Simulation summary

hybrid DFT (HSE06) run on Pd1 V1 in #129 finished: calculated electronic band gap = 0.00 eV
DFT (r2SCAN) run on Cd2 Hg1 Mg1 S4 in #156, neutral Vac_Mg defect, 32-atom supercell finished: mean outward displacement of first-shell atoms from the defect site = 0.122 Å, maximum change in position of a host atom = 0.235 Å
MS0 run on (100) Ir1 Si3 U1 surface in #107, 4.1 Å thick finished: average DOS within approximately ±0.2 eV of the Fermi level = 0.666 states/eV per atom, DOS spin polarization near EF = 51.59 %, highest spin moment of any atom = 2.243 μ_B
SevenNet-0 (machine-learned potential) run on Al1 Co8 In5 Mn2 in #10 finished: volume per atom = 13.9 Å3/atom
DFT-PBEsol run on Ag1 Cu1 In2 S2 Te2 in #42 finished: volume per atom = 26.5 Å3/atom
optPBE-vdW run on TiWSi4 in C2/m, (100) surface, 13.6 Å film finished: average DOS within approximately ±0.2 eV of the Fermi level = 0.531 states/eV per atom
optB86b-vdW run on Cd1 Cu2 Ge1 S1 Se3 in #1, Na_Cd defect, site fraction 1/5 (remark: doubtful: it includes the strain energy of another functional's geometry) finished: substitutional energy = -0.55 eV
DFT-PBEsol run on Gd3 O12 Sc4 Y1 in #6 (remark: doubtful) finished: effective mass of electrons = 4.37 m0
r2SCAN+D3(BJ)-ATM run on barium metaniobate in #55, Ir_Nb defect, site fraction 1/8 (remark: doubtful) finished: calculated widest band gap in the vicinity of the Fermi level = 1.186 eV; vs expt.: undoped BaNb2O6 (C2221): band gap 3.84 eV (powder, diffuse reflectance)
MACE-MPA-0 (machine-learned potential) run on Co1 Fe3 Ta4 V4 in #125 finished: θD from the mean sound velocity = 312.9 K
DFT-PBEsol run on copper selenophosphate in #121, Sn_P defect, site fraction 1/5 finished: calculated HOMO-LUMO energy gap ΔEHL = 0.000 eV
hybrid DFT (HSE06) run on Cl6 Hg1 K2 Mn1 in #2, I_Cl defect (site 2 of 3), site fraction 1/18 (remark: not the ground state; doubtful: this method may have relaxed the cell to another structure than the given one) finished: substitutional energy = 0.63 eV
hybrid DFT (HSE06) run on Au1 Cu6 Sn1 in #187 finished: average DOS within approximately ±0.4 eV of the Fermi level = 0.246 states/eV per atom
DFT-PBEsol run on Ag1 F4 Mg1 in #14, neutral Vac_Ag defect, 24-atom supercell (remark: doubtful: the average over energy may be far from the value at the Fermi level itself, and can even change the other way) finished: average DOS within approximately ±0.4 eV of the Fermi level = 0.328 states/eV per atom
r2SCAN+D3(BJ)-ATM run on CaCuBi in P-62m finished: ΔHf = -0.52 eV/atom
SCAN+rVV10 run on (001) ordered PbS₀.₈Se₀.₂ surface in #87, 11.9 Å thick finished: calculated electronic band gap = 1.57 eV
DFT-PBEsol run on TiWO5 in Cm (remark: without LO-TO splitting) finished: highest-frequency Γ mode without LO–TO splitting = 874 cm^-1
DFT-PBEsol run on Cr1 Ge2 Li1 O6 in #15 finished: ΔHf = -1.85 eV/atom
rVV10 run on cadmium dibromide in #166 (remark: doubtful) finished: hole effective mass mh* harmonically averaged over directions = 2.874 m0
DFT (r2SCAN) run on Rh5 Sr2 Zn5 in #47, neutral Vac_Zn defect (next to 4 Rh and 4 Zn), 24-atom supercell finished: mean outward displacement of first-shell atoms from the defect site = -0.005 Å, maximum change in position of a host atom = 0.082 Å
r2SCAN+rVV10 run on Cu1 Mo2 Ni2 Pt6 W1 in #65 finished: average DOS within approximately ±0.4 eV of the Fermi level = 0.938 states/eV per atom, formation energy referenced to the Cmmm phases of Mo₂WPt₆Cu₃ and Mo₂WPt₆Ni₃ = 6.806 meV atom⁻¹
DFT (r2SCAN) run on Se8 Ta1 Zr3, neutral Vac_Se defect (site 1 of 4) in a sheet, 36-atom supercell finished: average DOS within approximately ±0.4 eV of the Fermi level = 0.318 states/eV per atom
hybrid DFT (HSE06) run on Bi3 Ge4 In1 Te10 in #6, neutral Ge_Te defect (site 10 of 10), 36-atom supercell, referenced to the pure elements (remark: doubtful: it includes the strain energy of another functional's geometry) finished: formation energy E_f = 1.38 eV
GAM run on Cs8 Cu2 K2 O4 S1 Te1 in #139 finished: formation energy referenced to the P4/mmm phases of Cs₄KCuO₂Te and Cs₄KCuO₂S = -0.263 meV atom⁻¹
HISS run on As1 Mn1 S4, 2D sheet finished: work function Φ = 5.81 eV
MACE-MPA-0 (machine-learned potential) run on Ni12 Zr1 in #139, neutral Zr_Ni defect (10-fold site), Zr-rich limit, 26-atom supercell finished: formation energy E_f = 0.33 eV
DFT (r2SCAN) run on rutile NiF2 in P42/mnm, O substituting for F, 1 in 16 finished: lattice constant a = 4.627 Å, unit-cell edge length c = 3.041 Å, volume change per atom = -1.589 %
DFT-PBEsol run on Ag3 K1 S3 Se1 Zr1 in #160 finished: bulk modulus B = 31 GPa
DFT (r2SCAN) run on Al2 As3 In4 P3 in #146, Zn_Al defect (site 2 of 2), site fraction 1/4 finished: calculated widest band gap in the vicinity of the Fermi level = 1.041 eV, calculated HOMO-LUMO energy gap ΔEHL = 0.000 eV
SevenNet-l3i5 (machine-learned potential) run on Co1 Ru1 Y2 in #225 finished: Voigt–Reuss–Hill shear modulus = 19.59 GPa, VRH Young's modulus = 54.63 GPa, C11 = 149.7 GPa, C12 = 54.95 GPa, C44 = 9.79 GPa, VRH Poisson's ratio = 0.395
hybrid DFT (HSE06) run on (112̄0) Ir2 Sc4 Si1 surface in #166, 11.3 Å thick (remark: doubtful: it includes the strain energy of another functional's geometry) finished: E_surf = 1.46 J/m²
DFT (r2SCAN) run on Ir1 Ru1 in #187 finished: average DOS within approximately ±0.4 eV of the Fermi level = 0.885 states/eV per atom